DFT results

Co2AlSi in Fm-3m by GGA-PBEsol → bulk modulus B0 221 GPa
Co2FeSi in Fm-3m, under uniaxial strain of -2.4% in the [001] direction by HSEsol → density of states within about 0.2 eV of the Fermi energy 0.112 states/eV per atom, spin polarization P close to the Fermi level 100 %, largest on-site spin moment 3.286 Bohr magnetons, strain energy 5.871 meV atom⁻¹, uniaxial stress (tension positive) -6.903 GPa [lab value: unstrained Co2FeSi (L2_1 full Heusler, Fm-3m): ordered moment 2.6 μB (for Fe, 300 K, XMCD at L2)]
Zr3S2Se4 in P3m1, on the lattice of Ti3S2Se4 by OFR2 → density of states within about 0.2 eV of the Fermi energy 0.145 states/eV per atom
In3Ga5As8 in P3m1 by OFR2 (remark: doubtful: it includes the strain energy of another functional's geometry) → formation energy from the elements -0.3 eV/atom
BaCaZn2Si2 in P-3m1 by HSE → minimum optical phonon frequency ω_min at the Γ point (imaginary modes negative) 84.30 cm-1
CsLuGaF7 in Amm2 by SOGGA → computed electronic band gap 4.1 eV
InAlTe3 in P21/m, shear strain of +3.6% between the [010] and [001] directions by DD-RSH-CAM → computed minimum direct band gap 1.500 eV
ScAl3AsS3 in Immm by r²SCAN → mass per unit volume 3.416 g/cm^3, avg. NN distance rNN 2.575 angstrom, length of lattice vector a 5.187 angstrom, unit-cell parameter b 5.355 angstrom, lattice parameter c 10.40 angstrom, avg. distance from Sc to its 6 NNs 2.638 angstrom
SnSbAs2 in Cm by PET-OMAD-S (machine-learned potential) → Hill-averaged shear modulus GH 19.56 GPa, E_Hill 52.18 GPa, Poisson's ratio νH in the Hill approximation 0.334, longitudinal wave speed cL in a polycrystal 3.426 km/s, polycrystalline shear wave velocity 1.712 km/s, Debye characteristic temperature from elastic data 197.4 K
KIBr2 in R-3m by PBEsol+D4 → harmonic average of the effective mass of holes over crystal directions 1.097 m₀, Hill-averaged shear modulus GH 3.41 GPa, E_Hill 9.41 GPa, elastic tensor component C11 19.44 GPa, elastic tensor component C12 14.04 GPa
PdNiSn4 in P4/mmm, at a pressure of 6 GPa by r²SCAN → change in cell volume -5.654 %
Cu2SiS3 in Cmc21, (001) biaxial strain, ε = -2% by PBE0-1/3 → computed electronic band gap 3.7 eV [lab value: unstrained Cu2SiS3 (Cc): band gap 2.56 eV (powder)]
Y2CoZnC in P4/mmm by rSCAN → formation energy from the elements -0.4 eV/atom
Mg2ZrPt3 in P4/mmm, on the lattice of Mg2TaPt3 by r²SCAN → product of resistivity and electron mean free path along the c direction 12.37 10⁻¹⁶ Ω m²
CaLaSi2 in Cmcm by r²SCAN → density of states within about 0.2 eV of the Fermi energy 0.483 states/eV per atom
PbGeP2 in I-42d, with the lattice vectors of CdGeP2 by r²SCAN → avg. NN distance rNN 2.351 angstrom, mean bond length between the Pb site and its 4 nearest neighbours 2.698 angstrom
Mo3SnS7Te in P3m1, under uniaxial strain of +1% in the [1-100] direction by HISS+SOC → computed electronic band gap 0.0 eV
SrPt3Ag2 in P6/mmm by GGA-PBEsol → ab-plane ρ × λ 16.56 10⁻¹⁶ Ω m², product of resistivity and electron mean free path along the c direction 21.59 10⁻¹⁶ Ω m², Poisson's ratio νH in the Hill approximation 0.310, longitudinal wave speed cL in a polycrystal 4.131 km/s, polycrystalline shear wave velocity 2.167 km/s, Debye characteristic temperature from elastic data 270.1 K
AlGaV2O8 in Cm by GGA-PBEsol → average electronic part of the relative permittivity 5.386, orientationally averaged refractive index in the long-wavelength limit 2.321
Cu2HgSnSe2Te2 in Fmm2 by DFT-LDA → atomic volume 27 Å3/atom
Sc3Ni2Zn in P4/mmm by GGA-PBEsol → minimum optical phonon frequency ω_min at the Γ point (imaginary modes negative) 94.29 cm-1
BaLaS2F in P4/nmm, (100) biaxial strain, ε = +1% by PET-OMat-S (machine-learned potential) → strain energy 1.603 meV atom⁻¹, average of the two in-plane principal stresses (tension taken as positive) 0.972 GPa
Ta2VCo3 in R-3m by PET-OMat-S (machine-learned potential) → bulk modulus B0 210 GPa
TiW5Sb2 in P-4m2 by MACE-MPA-0 (machine-learned potential) → Hill-averaged shear modulus GH 67.04 GPa, E_Hill 187.2 GPa, elastic tensor component C11 457.6 GPa, elastic tensor component C12 230.7 GPa, elastic tensor component C13 225.7 GPa, elastic tensor component C33 437.8 GPa